First-principles data

Within EAM (force field), a (110) slab of CuAu I (slab thickness = 12.3 Å) is found to have a specific surface energy of 1.42 J/m^2. Within r2SCAN, Pd [Fm-3m] is found to have a longitudinal sound velocity vl (polycrystalline) of 4.486 km s⁻¹, an isotropic aggregate VS of 1.793 km s⁻¹ and a Debye temperature from elastic constants of 245.3 K. In experiments on Pd (Fm-3m), the longitudinal speed of sound is 4.68 km/s (polycrystal), the transverse speed of sound is 1932 m/s (polycrystal, 293 K) and the Debye temperature is 275 K (from elastic constants, elastic constants extrapolated to 0 K). Within PBEsol, boron replacing silicon (site 2 of 2) in GeSi2N4 [#9] (25% B substitution) is found to have a net spin magnetisation per cell of 1 μB and a max. atomic spin moment ms of 0.082 μB. Within PBEsol, selenium replacing arsenic (site 3 of 3) in Ga2AsSb [#156] (1 out of 9) (remark: doubtful) is found to have a substitutional energy of 0.07 eV. A two-dimensional (2D) nanosheet of Ga3AlSe2S2 was studied in PBE, where its mean nearest-neighbour distance equals 2.415 Å, its thickness t measured between outermost atomic centres equals 4.776 Å, its a-axis length equals 3.721 Å, its cell parameter along the b axis equals 6.443 Å, its avg. distance from Al to its 4 NNs equals 2.458 Å and its avg. distance from Ga to its 4 NNs equals 2.446 Å. Mg8S7Se [#156] was studied in PBEsol, where its a-axis length equals 4.033 Å and its length of lattice vector c equals 26.08 Å. Within PBEsol, the (11-20) surface of Ge5Si2C [P3m1] (5.6 Å film) is found to have a WF of 4.76 eV. Within SevenNet-l3i5 (machine-learned potential), a (10-10) slab of wurtzite mercury(II) telluride (slab thickness = 4.0 Å) is found to have a specific surface energy of 0.06 J/m^2. Pb6SSe2Te3 [#12] was studied in PET-OMat-S (machine-learned potential), where its incompressibility equals 44 GPa. A neutral Ag vacancy (next to 4 Ag and 8 Au) in Ag3Au5 [I4/mmm] (32-atom cell) was studied in PBEsol, where its density of states within about 0.4 eV of the Fermi energy equals 0.271 states/eV per atom. Within PBEsol, a neutral vacancy on the nitrogen sublattice (site 5 of 5) in Ga3In2N5 [#160] (30-atom cell, μi = μi(pure element)) is found to have an E_form of 3.23 eV. A neutral vacancy on the iron sublattice in B2 TiFe (32 atoms/cell) was studied in PBEsol, where its density of states within about 0.4 eV of the Fermi energy equals 0.433 states/eV per atom. Within vdW-DF-cx, the (11-20) surface of SrMg2CO [P3m1] (3.7 Å film) is found to have an ionisation energy of 2.17 eV. Within r2SCAN, a neutral vacancy on the tellurium sublattice (next to 2 Bi and 1 Sb) in a sheet of BiSbSeTe2 (20 atoms/cell) (remark: doubtful) is found to have an ionisation energy of 5.03 eV. Within rSCAN, Sn2Ge2Se3Te [#6] (remark: doubtful: it includes the strain energy of another functional's geometry) is found to have a ΔHf of -0.24 eV per atom. The (001) surface of ZnS [P42/mnm] (15.2 Å film) was studied in HSE06@PBE, where its calculated band gap equals 3.53 eV. When bulk ZnS (β, F-43m) is measured, the band gap is 3.6 eV (0 K). Within B3LYP, a neutral vacancy on the tin sublattice (site 1 of 2) in Sn3TiO8 [#65] (24 atoms/cell) (remark: doubtful) is found to have a calculated largest Eg near the Fermi energy of 1.636 eV, a net spin magnetisation per cell of 4 μB and a max. atomic spin moment ms of 0.930 μB. Within SevenNet-l3i5 (machine-learned potential), GaAlIn6N8 [#8] is found to have a ΔHf of -0.18 eV per atom. Within r2SCAN, AlInO3 [#8] is found to have a cell volume per atom of 11.1 Å³ per atom. Within r2SCAN, S substituting for N (4-fold site) in AlBN2 [Pm] (1 in 16) is found to have a calculated largest Eg near the Fermi energy of 1.859 eV and a calculated energy of the lowest unoccupied state relative to the highest occupied state of 0.000 eV. Cadmium replacing gallium (next to 1 As and 3 Sb) in Ga2InSbAs2 [#156] (25% Cd substitution) was studied in PBE, where its density of states within about 0.4 eV of the Fermi energy equals 0.158 states/eV per atom. Within SevenNet-0 (machine-learned potential), GaHgScO4 [#160] (remark: without LO-TO splitting) is found to have a highest phonon wavenumber at q = 0 (without LO–TO splitting) of 600 cm-1. Within PET-OMat-S (machine-learned potential), a (11-20) slab of AgCuBr2 [#160] (slab thickness = 8.1 Å) is found to have a specific surface energy of 0.03 J/m^2. Sn2SiGeO8 [#6] was studied in HSE06 (remark: doubtful: it includes the strain energy of another functional's geometry), where its mixing enthalpy with respect to Pmn21 SnSiO4 and Pmn21 SnGeO4 equals 3.455 meV/atom.